Computed values

YSc₂Pd₃ [P4/mmm]; r²SCAN; volume: 19 Å³ per atom
La₃CoSn [Pm3̄m], -0.8% biaxial strain in the (111) plane; SevenNet-l3i5 (machine-learned potential); volume: 31 Å³ per atom
Sr₂PdPtO₆ [P312]; SevenNet-0 (machine-learned potential); volume: 16 Å³ per atom
Mg₃Hf₂TiIr₃Ga₃ [Imm2]; r²SCAN; volume: 16 Å³ per atom
LaPbS₂Cl [P2₁/m]; HSE; volume: 34 Å³ per atom
Ti₄WCo₃ [P4/mmm]; HSEsol; volume: 13 Å³ per atom
Ti₂NiAu [P4mm], -2.4% biaxial strain in the (100) plane; r²SCAN; volume: 15 Å³ per atom
Rb₂H₂Se [C2/c]; DFT-LDA; volume: 23 Å³ per atom
MgCd₂ZnSe₄ [P3m1]; r²SCAN; volume: 27 Å³ per atom
Pd₃Ag [Cmmm]; r²SCAN; volume: 15 Å³ per atom
GaAl₄As₄P [I4̄m2]; GFN1-xTB (tight binding); volume: 22 Å³ per atom
Mn3GaN [Pm-3m]; GGA-PBEsol (remark: doubtful: the cells may be in different spin or electronic states, so their differences needn't come from the stated change); volume: 10 Å³ per atom [experiment: volume 11.85 Å³/atom (diffraction)]
BaHfS₃ [C2/m]; GGA-PBEsol; volume: 24 Å³ per atom
C16 RhZr₂; MS-PBEl; volume: 20 Å³ per atom
Sr₂CN₂F₂ [P3̄m1]; revTPSS; volume: 17 Å³ per atom
GaAl₆P₄As₃ [R3m], +1% biaxial strain in the (11-20) plane; PET-OMat-S (machine-learned potential); volume: 22 Å³ per atom
Pt4I5Br3 [P1]; PET-OMat-S (machine-learned potential); volume: 38 Å³ per atom
Ca₂HfSe₄ [I4/mmm]; r²SCAN; volume: 28 Å³ per atom
Ba₂ZrSnO₆ [I4/m]; rigid-ion Morse (force field); volume: 14 Å³ per atom
La₂Y₂O₄TeSe [Amm2]; GGA-PBEsol; volume: 19 Å³ per atom
NbNiCuAl [F-43m]; SCAN; volume: 13 Å³ per atom
CaCrMnP₂ [I4̄m2], +3% biaxial strain in the (100) plane; HSE; volume: 19 Å³ per atom
In₂Al₂P₃Sb [R3m], +2% biaxial strain in the (11-20) plane; HISS; volume: 25 Å³ per atom
Ti₂GaO [R3m]; HSE; volume: 13 Å³ per atom